compound, space group, case, method, remark, result, measured
monoclinic Ge1 Pd2 Pt1 Si3 Ti1, Pm, -, PET-OMAD-S (machine-learned potential), -, formation energy -0.55 eV/atom, -
CoPdNi, I4mm, "(100) surface, 3.9 Å film", DFT (PBE), -, work function 4.48 eV, -
Cu4OSe, P-43m, "(110) surface, 13.2 Å film", DFT (PBEsol), -, electron affinity 4.77 eV, -
ZnO, F-43m, -, HSE06@PBE, -, computed widest gap near the Fermi level 2.349 eV; computed gap between filled and empty levels 2.349 eV, band gap 3.27 eV (zinc blende)
monoclinic Sb1 Se2 Te2 Ti1, Pm, "two-dimensional structure, 2 layers", DFT (PBE), -, work function 5.11 eV, -
monoclinic In2 S1 Te2(010) surface, Cm, 8.5 Å film, DFT (PBE), -, surface energy 0.16 J/m2, -
akimotoite (MgSiO₃), R3̄, "(112̄0) surface, 9.4 Å film", HSE06@PBE, -, ionization potential 8.05 eV, -
cubic ordered Cd₀.₇₅Hg₀.₂₅Te, P4̄3m, -, Stillinger-Weber (force field), -, shear modulus (Hill average) 18.47 GPa; Young's modulus (Hill average) 48.40 GPa; energy of mixing from HgTe and CdTe in the F-43m structure 0.017 meV/atom; Poisson's ratio (Hill average) 0.310; longitudinal speed of sound in a polycrystal 3.235 km/s; transverse speed of sound in a polycrystal 1.697 km/s, -
Mg3H4O5, P-3m1, "neutral H vacancy (site 1 of 2), 48-atom cell, from the pure elements", PBE+D3(BJ), -, formation energy 2.78 eV, -
Al3Zn, Pm-3m, "(111) surface, 7.0 Å film", DFT (PBE), -, mean distance to the nearest neighbour 2.837 Å; distance between the film's outermost nuclei 4.649 Å; shortest distance between two atoms 2.830 Å, -
monoclinic In1 N6 Sc5(100) surface, C2/m, 14.3 Å film, PET-OMat-S (machine-learned potential), -, surface energy 2.56 J/m2, -
monoclinic Ge3 Si3 Ti2 W1, C2, -, DFT (PBEsol), -, volume 14.4 Å³/atom, -
Ga3Te2Se, Cm, "sheet, 2 layers", HSE06@PBE, -, computed smallest direct gap 1.974 eV, "Ga3Te2Se (alloy, C2/m): band gap 1.78 eV (nanostructure, room-temperature photoluminescence)"
monoclinic N5 Sc3 Y2, C2/m, "O-for-N substitution (next to 3 Sc and 3 Y), 1 in 15", DFT-LDA, doubtful: it includes the strain energy of another functional's geometry, substitution energy -3.55 eV, -
NbSe2, -, "P substituting for Se in a sheet, under +0.5% of biaxial strain in its plane, 4.17% P", DFT (PBEsol), -, work function 5.39 eV, -
cubic CoSe₂(001) surface, Pa3̄, 8.8 Å film, DFT (PBE), -, work function 4.64 eV, -